DFT results

[PBE+D3] NbN in Fm-3m: ΔH_f = -1.09 eV per atom [experiment: NbN (phase not stated): formation enthalpy -237.7 kJ/mol (298 K)]
[HSE06, corrected for spin-orbit coupling] defect chalcopyrite HgGa2Se4: ΔH_f = -0.63 eV per atom
[SCAN] defect chalcopyrite HgIn2Te4 in I-4: ΔH_f = -0.34 eV per atom
[BEEF-vdW] Th3Si2 in P4/mbm: ΔH_f = -0.66 eV per atom [experiment: formation enthalpy -279.6 kJ/mol, or -0.5796 eV/atom (298 K)]
[PBEsol] Li2Pd3B in P4_332, #212: ΔH_f = -0.46 eV per atom
[optB88-vdW] H4B2O4 in P21/c: ΔH_f = -1.44 eV per atom [experiment: H4B2O4 (phase not stated): formation enthalpy -1410 kJ/mol (single crystal, 298.15 K, solution reaction calorimetry)]
[optB86b-vdW] Er3Al5O12 in Ia-3d, #230: ΔH_f = -3.50 eV per atom
[HSEsol] KBO2 in R-3c, #167: ΔH_f = -2.41 eV per atom [experiment: formation enthalpy -2.54 eV/atom (trigonal)]
[r2SCAN+D3] B2 ScRh: ΔH_f = -1.09 eV per atom [experiment: formation enthalpy -189 kJ/mol]
[BLYP] Mg7Si4O14(OH)2 in C2, #5: ΔH_f = -2.69 eV per atom
[revPBE+D3] Cs2Hg6S7 in P4_2nm, #102: ΔH_f = -0.44 eV per atom
[vdW-DF2] skutterudite CeOs4P12: ΔH_f = -0.48 eV per atom
[r2SCAN] ScF3 in Pm-3m, #221: ΔH_f = -4.27 eV per atom [experiment: formation enthalpy -389.4 kcal/mol (298 K)]
[BEEF-vdW] NaCl-type CaTe: ΔH_f = -1.68 eV per atom [experiment: formation enthalpy -263.6 kJ/mol (B1, 298.15 K)]
[r2SCAN0] Bi3FeMo2O12 in C2/c: ΔH_f = -1.75 eV per atom
[PBE+D3] NaYbS2 in R-3m, #166: ΔH_f = -1.67 eV per atom
[r2SCAN+D3] SbF3 in Ama2, #40: ΔH_f = -2.49 eV per atom [experiment: formation enthalpy -915.5 kJ/mol (orthorhombic, 298 K)]
[r2SCAN, corrected for spin-orbit coupling] YbCl2 in Pbca, #61: ΔH_f = -2.58 eV per atom [experiment: formation enthalpy -799.1 kJ/mol, or -2.761 eV/atom (orthorhombic, 298 K)]
[MS2] Ag2Nb(S2)(P2S6) in Pnma, #62: ΔH_f = -0.41 eV per atom
[rev-vdW-DF2] Li(H2SeO3)(HSeO3) in Pc: ΔH_f = -1.11 eV per atom [experiment: formation enthalpy -1371.7 kJ/mol, or -1.1847 eV/atom (single crystal, 298.15 K, solution calorimetry)]
[r2SCAN0] C15 GdFe2 in Fd-3m, #227: ΔH_f = 0.08 eV per atom [experiment: formation enthalpy -35 kJ/mol (at 298 K, by solution calorimetry)]
[rev-vdW-DF2] CeN in Fm-3m, #225: ΔH_f = -1.62 eV per atom [experiment: formation enthalpy -326.6 kJ/mol (298 K)]
[HSE06, corrected for spin-orbit coupling] A15 V3Ir in Pm-3n, #223: ΔH_f = -0.63 eV per atom
[HSE06+D3] K2CuGa3Se6 in C2/c, #15: ΔH_f = -0.95 eV per atom
[LAK] NaCaB5O6(OH)6·5H2O in P-1: ΔH_f = -1.74 eV per atom
[rVV10] marcasite-type FeSe2 in Pnnm: ΔH_f = -0.30 eV per atom [experiment: formation enthalpy -109 kJ/mol, or -0.376 eV per atom (give or take 0.052, at 298 K)]
[r2SCAN+D4] LaAl in Cmcm, #63: ΔH_f = -0.46 eV per atom
[HSEsol] ErPO4 in I41/amd: ΔH_f = -3.31 eV per atom [experiment: formation enthalpy -1985 kJ/mol (powder, 298 K, oxide-melt drop solution calorimetry)]
[r2SCAN0] C15 Laves phase CeIr2: ΔH_f = -0.94 eV per atom
[r2SCAN+D4] IrS2 in Pnma: ΔH_f = -0.54 eV per atom [experiment: formation enthalpy -138 kJ/mol]
[vdW-DF2] EuMnO3 in Pnma, #62: ΔH_f = -2.73 eV per atom
[HSEsol] Pr2Te4O11 in C2/c: ΔH_f = -1.88 eV per atom